First-principles data

TlInP2 (space group P4/mmm) was studied in LDA, where its mean atomic volume equals 22.2 A^3/atom. Within PBE, orthorhombic NiGe (space group Pnma) (+2% biaxial strain in the (001) plane, other dimensions held) is found to have an avg. NN distance rNN of 2.378 Å, a shortest center-to-vertex distance in the Ni coordination polyhedron of 2.378 Å and a d_max from Ni to its first coordination shell of 2.856 Å. Ni₂SbBr (space group P-6m2, #187) (at a pressure of 10 GPa) was studied in PBEsol, where its mean atomic volume equals 15.7 A^3/atom. Within LDA+U, TaNbO5 (space group I4mm) is found to have a mean atomic volume of 18.4 A^3/atom. LaPb2TaO6 (space group C2/m) was studied in MACE-MPA-0 (machine-learned potential) (remark: without LO-TO splitting), where its top zone-centre optical mode equals 714 cm-1. Sr₂TiGeO₆ (space group Fm-3m, #225) was studied in PBEsol, where its E_form equals -2.85 eV atom⁻¹. Sc₂CS (space group P3m1, #156) (-2.25% (0001) biaxial strain) was studied in GW (G0W0 from PBE), where its computed Eg (direct) equals 1.884 eV. low quartz (SiO₂) was studied in PBEsol, where its cell parameter a equals 4.958 Å, its unit-cell parameter c equals 5.452 Å, its ρ equals 2.579 g/cm3, its avg. NN distance rNN equals 1.621 Å, its shortest center-to-vertex distance in the O coordination polyhedron equals 1.621 Å and its d_max from O to its first coordination shell equals 1.625 Å. As measured, it has a = 4.913, c = 5.405 Å (low quartz (α quartz)) and a density of 2.65 g/cm³ (β-quartz (low-temperature form, trigonal), 293 K). Within AM05, M'-type LuTaO₄ (under uniaxial strain of +1.5% in the [010] direction) (remark: doubtful) is found to have a CBM effective mass of 1.94 m₀. ZnMnF4 (space group P4/mmm) was studied in PBE, where its computed energy gap equals 1.26 eV. 2H-SiC (space group P63mc) (-1.2% biaxial strain in the (10-10) plane) was studied in MEAM (force field) (remark: without LO-TO splitting), where its top zone-centre optical mode equals 1271 cm-1. As measured, unstrained SiC (3C (zinc blende), F-43m) has a highest zone-centre phonon of 797.5 cm⁻¹ (292 K, FTIR reflectance). Within PBEsol, Ba7CaHf8O24 (space group Pm-3m) (remark: doubtful) is found to have a reciprocal of the direction-averaged inverse hole effective mass of 1.201 m₀. ordered GaP₀.₅As₀.₅ (space group P3m1, #156) was studied in PBE0, where its computed Eg (direct) equals 2.362 eV. In experiments on GaP0.5As0.5 (alloy, F-43m), the smallest direct gap is 2.04 eV (polycrystal, 1e+17 carriers per cm³, 300 K, electroreflectance). Within GW (G0W0 from PBE), ordered SnS₁.₅Se₀.₅ (space group P3m1, #156) is found to have a computed energy gap of 1.36 eV. InGaScAlSe₆ (space group R3, #146) was studied in PBEsol, where its E_form equals -0.81 eV atom⁻¹. K₃MoBr₆ (space group Fm-3m, #225) was studied in PBEsol, where its computed energy gap equals 1.28 eV.